Se$_4$Sn$_2$Sr [Fdd2] by optB86b-vdW (remark: it relaxed far from the starting structure) → lattice constant a 21.017 Å, lattice constant b 21.193 Å, lattice constant c 14.937 Å; vs lab value: a = 21.892, b = 21.893, c = 13.547 Å (293 K, diffraction, on the paper's own axes)
CsYTe3O8 [R-3] by r2SCAN → lattice constant a 7.341 Å, lattice constant c 29.149 Å; vs lab value: a = 7.377, c = 28.933 Å (298 K, diffraction)
hexagonal terbium indate [P6$_3$cm] by vdW-DF3-opt2 → lattice constant a 6.321 Å, lattice constant c 12.307 Å; vs lab value: a = 6.319, c = 12.295 Å (hexagonal YMnO3 type)
Bi$_2$Pb$_3$S$_6$ [Cmcm] by BEEF-vdW → lattice constant a 4.161 Å, lattice constant b 13.743 Å, lattice constant c 21.040 Å; vs lab value: a = 4.09, b = 13.58, c = 20.51 Å (diffraction, on the paper's own axes)
sodium trihydrogen selenite (NaH$_3$Se$_2$O$_6$) [P2$_1$/c] by vdW-DF2 → lattice constant a 5.830 Å, lattice constant b 5.050 Å, lattice constant c 11.778 Å, cell angle β 118.78 degrees
Cs2TlAgBr6 [Fm-3m] by r2SCAN-L → lattice constant a 11.170 Å; vs lab value: a = 11.08 Å
Dy2S3 [Pnma] by PBEsol → lattice constant a 7.182 Å, lattice constant b 3.841 Å, lattice constant c 14.965 Å; vs lab value: a = 10.624, b = 3.866, c = 10.444 Å (X-ray diffraction, on the paper's own axes)
pyrope (Al$_2$Mg$_3$O$_{12}$Si$_3$) by PBE+D3 → lattice constant a 11.481 Å; vs lab value: a = 11.459 Å (298 K, X-ray powder diffraction at 25 °C)
chalcopyrite LiGaTe2 [I-42d] by PBE → lattice constant a 6.413 Å, lattice constant c 11.975 Å; vs lab value: a = 6.338, c = 11.701 Å (chalcopyrite, 300 K, powder XRD)
AlS$_8$V$_4$ [F$\bar{4}$3m] by OFR2 → lattice constant a 9.565 Å; vs lab value: a = 9.656 Å (X-ray powder diffraction)
rock-salt NaCl [Fm-3m] by revTPSS → lattice constant a 5.658 Å; vs lab value: a = 5.628 Å (rock salt, native rock salt, trace KCl)
ytterbium hexaboride (YbB$_6$) [Pm$\bar{3}$m] by AM05 → lattice constant a 4.095 Å; vs lab value: a = 4.148 Å (polycrystal)
In2Te3 [Imm2] by LDA → lattice constant a 4.316 Å, lattice constant b 12.880 Å, lattice constant c 6.064 Å
zircon-type LuPO4 [I41/amd] by LAK → lattice constant a 6.830 Å, lattice constant c 5.989 Å; vs lab value: a = 6.783, c = 5.947 Å (diffraction)
calcium dialuminate (CaAl$_4$O$_7$) [C2/c] by vdW-DF-cx → lattice constant a 12.872 Å, lattice constant b 8.914 Å, lattice constant c 5.457 Å, cell angle β 106.37 degrees; vs lab value: a = 12.894, b = 8.89, c = 5.449 Å (powder, X-ray diffraction, on the paper's own axes)
skutterudite CeFe4P12 by BLYP → lattice constant a 7.958 Å; vs lab value: a = 7.792 Å (filled skutterudite, cubic, single crystal, 297 K, X-ray azimuthal scan of 002 reflection)
hcp Sc [P63/mmc] by optB86b-vdW → lattice constant a 3.288 Å, lattice constant c 5.095 Å; vs lab value: a = 3.31, c = 5.28 Å (hexagonal)
bismuth selenoiodide (BiSeI) [Pnma] by HSE06 → lattice constant a 9.013 Å, lattice constant b 4.238 Å, lattice constant c 11.068 Å; vs lab value: a = 8.707, b = 4.22, c = 10.584 Å (on the paper's own axes)
tetragonal triuranium silicide by vdW-DF2 → lattice constant a 6.293 Å, lattice constant c 8.897 Å; vs lab value: a = 6.033, c = 8.69 Å (diffraction)
chalcopyrite copper aluminum diselenide [I$\bar{4}$2d] by HSE06 → lattice constant a 5.637 Å, lattice constant c 11.043 Å; vs lab value: a = 5.604, c = 10.977 Å (chalcopyrite)
orthorhombic barium orthosilicate [Pnma] by PBE0 → lattice constant a 7.496 Å, lattice constant b 5.807 Å, lattice constant c 10.285 Å; vs lab value: a = 7.513, b = 5.772, c = 10.225 Å (diffraction, on the paper's own axes)
aluminum iodide (AlI$_3$) [P2$_1$/c] by HSE06 → lattice constant a 10.219 Å, lattice constant b 6.756 Å, lattice constant c 12.759 Å, cell angle β 108.33 degrees
cubic Laves phase Fe$_2$Y by LDA → lattice constant a 7.017 Å; vs lab value: a = 7.356 Å (MgCu2 type)
double perovskite AlCa$_2$O$_6$Ta by B3LYP → lattice constant a 5.394 Å, lattice constant b 5.465 Å, lattice constant c 9.357 Å, cell angle β 125.06 degrees